Calculated properties

barium cadmium hydride Ba2CdH6 in Fm-3m, using the Ba2MgH6 cell parameters / r2SCAN+D3(BJ) (remark: without LO-TO splitting) / maximum zone-center phonon frequency (no LO-TO splitting) 1259 cm-1
Ni2AuIn3 intermetallic in Cmmm / MACE-MPA-0 (machine-learned potential) (remark: without LO-TO splitting) / maximum zone-center phonon frequency (no LO-TO splitting) 197 cm-1
scandium indium aluminum nitride ScIn2AlN4 in I-4 / PET-OMAD-S (machine-learned potential) (remark: without LO-TO splitting) / maximum zone-center phonon frequency (no LO-TO splitting) 641 cm-1
CdCu2GeS2Se2 in P1 / GGA-PBEsol (remark: without LO-TO splitting) / maximum zone-center phonon frequency (no LO-TO splitting) 336 cm-1
Be4CdTe5 in I-4m2 / GFN1-xTB (tight binding) (remark: without LO-TO splitting) / maximum zone-center phonon frequency (no LO-TO splitting) 635 cm-1
vanadium niobium molybdenum phosphide VNbMoP3 in R3, -0.8% biaxial strain parallel to (0001) / GGA-PBEsol (remark: without LO-TO splitting) / maximum zone-center phonon frequency (no LO-TO splitting) 422 cm-1
MgLaYAl intermetallic in F-43m / HISS (remark: without LO-TO splitting) / maximum zone-center phonon frequency (no LO-TO splitting) 225 cm-1
BrCl2Cs3 in P-3m1 / GGA-PBEsol (remark: without LO-TO splitting) / maximum zone-center phonon frequency (no LO-TO splitting) 136 cm-1
orthorhombic cadmium stannate, shear strain of +2.4% between the [001] and [010] directions / r²SCAN (remark: without LO-TO splitting) / maximum zone-center phonon frequency (no LO-TO splitting) 612 cm-1
Ga2Al2BAs5 in R3m / GFN1-xTB (tight binding) (remark: without LO-TO splitting) / maximum zone-center phonon frequency (no LO-TO splitting) 587 cm-1
2H-NbS2 in P63/mmc, +1% uniaxial strain along [11-20] / r2SCAN+D3(BJ) (remark: without LO-TO splitting) / maximum zone-center phonon frequency (no LO-TO splitting) 405 cm-1; vs expt.: unstrained NbS2 (3-layer polytype, R3m): highest zone-centre phonon = 450 cm⁻¹ (Raman spectroscopy)
TaNbCo3Cu intermetallic in R3m, +3% biaxial strain parallel to (0001) / GGA-PBEsol (remark: without LO-TO splitting) / maximum zone-center phonon frequency (no LO-TO splitting) 386 cm-1
C4GeSi5 in Cm / r²SCAN (remark: without LO-TO splitting) / maximum zone-center phonon frequency (no LO-TO splitting) 807 cm-1
As3Hg2SbSn2 in C2 / MACE-MPA-0 (machine-learned potential) (remark: without LO-TO splitting) / maximum zone-center phonon frequency (no LO-TO splitting) 188 cm-1
CdS4SeZn4 in R3m / r²SCAN (remark: without LO-TO splitting) / maximum zone-center phonon frequency (no LO-TO splitting) 336 cm-1
Cl6GeK2Zn in R3, -1.5% biaxial strain parallel to (10-10) / PET-OMAD-S (machine-learned potential) (remark: without LO-TO splitting) / maximum zone-center phonon frequency (no LO-TO splitting) 342 cm-1